Calculated properties

* ZrTa2SnSe8 (space group P2/m), [010] axis strained uniaxially by -1%: r²SCAN+rVV10 a-axis length 8.933 Å, b-axis lattice constant 3.622 Å, unit-cell parameter c 9.125 Å, theoretical density 6.784 g/cm3, mean nearest-neighbour distance 2.607 Å, minimum first-shell coordination distance d_min of Zr 2.670 Å
* WTiSi2C4 (space group P3m1), ordered, space group P3m1, 40% unlike pairs: r2SCAN a-axis length 3.143 Å, unit-cell parameter c 10.92 Å, theoretical density 5.970 g/cm3, mean nearest-neighbour distance 1.931 Å
* altaite (PbTe): HSE06 a-axis length 6.517 Å, theoretical density 8.033 g/cm3, mean nearest-neighbour distance 3.259 Å, minimum first-shell coordination distance d_min of Pb 3.259 Å, longest center-to-vertex distance in the Pb coordination polyhedron 3.259 Å; vs experiment: a = 6.454 Å (300 K), density = 8.164 g/cm³ (rock salt)
* NbS2 (space group P63/mmc), [11-20] axis strained uniaxially by -3%: r²SCAN+D3(BJ) a-axis length 3.349 Å, unit-cell parameter c 23.67 Å, theoretical density 4.630 g/cm3, mean nearest-neighbour distance 2.458 Å, minimum first-shell coordination distance d_min of S 2.457 Å, longest center-to-vertex distance in the S coordination polyhedron 2.481 Å; vs experiment: unstrained NbS2 (phase not stated): density = 4.4 g/cm³
* W2TiMoS8 (space group P3m1), -0.8% biaxial strain parallel to (0001): r²SCAN+rVV10 a-axis length 3.183 Å, unit-cell parameter c 24.78 Å, theoretical density 5.865 g/cm3, mean nearest-neighbour distance 2.405 Å, minimum first-shell coordination distance d_min of W 2.410 Å, longest center-to-vertex distance in the W coordination polyhedron 2.410 Å
* Ca4SnGeTe6 (space group C2/m): HSE06 a-axis length 7.732 Å, b-axis lattice constant 13.46 Å, unit-cell parameter c 7.728 Å, theoretical density 4.885 g/cm3, mean nearest-neighbour distance 3.108 Å, interaxial angle β in the conventional cell 109.2 deg
* ZrNbC2 (space group P-6m2), P = 5 GPa: r2SCAN a-axis length 3.203 Å, unit-cell parameter c 5.327 Å, theoretical density 7.303 g/cm3, mean nearest-neighbour distance 2.259 Å
* Sc3GeN (space group Pm-3m): r2SCAN a-axis length 4.348 Å, theoretical density 4.476 g/cm3, mean nearest-neighbour distance 2.354 Å, minimum first-shell coordination distance d_min of Sc 2.174 Å, longest center-to-vertex distance in the Sc coordination polyhedron 2.174 Å
* Na2La2SbCl5 (space group I4/mmm), at 2 GPa: r²SCAN+D3(BJ) a-axis length 5.989 Å, unit-cell parameter c 17.28 Å, theoretical density 3.336 g/cm3, mean nearest-neighbour distance 2.842 Å, minimum first-shell coordination distance d_min of La 2.725 Å, longest center-to-vertex distance in the La coordination polyhedron 2.995 Å
* Ag4TeO4S (space group P213), P = 10 GPa: r2SCAN a-axis length 8.353 Å, theoretical density 7.465 g/cm3, mean nearest-neighbour distance 1.971 Å, minimum first-shell coordination distance d_min of O 1.456 Å, longest center-to-vertex distance in the O coordination polyhedron 1.479 Å, relative volume change -12.46 %; vs experiment: Ag4TeO4S (P213) at ambient pressure: a = 8.626 Å (powder X-ray diffraction)
* SnBr2 (space group Pnma): r²SCAN+rVV10 a-axis length 8.566 Å, b-axis lattice constant 4.187 Å, unit-cell parameter c 10.45 Å, theoretical density 4.936 g/cm3, mean nearest-neighbour distance 2.813 Å, min. NN distance for Sn 2.783 Å; vs experiment: a = 8.394, b = 4.237, c = 10.525 Å (X-ray powder diffraction, on the paper's own axes), density = 4.923 g/cm³
* Mg7S5Se2 (space group R-3m), -0.8% biaxial strain parallel to (0001): HSE06 a-axis length 3.693 Å, unit-cell parameter c 64.12 Å, theoretical density 3.212 g/cm3, mean nearest-neighbour distance 2.612 Å, minimum first-shell coordination distance d_min of Se 2.674 Å, longest center-to-vertex distance in the Se coordination polyhedron 2.674 Å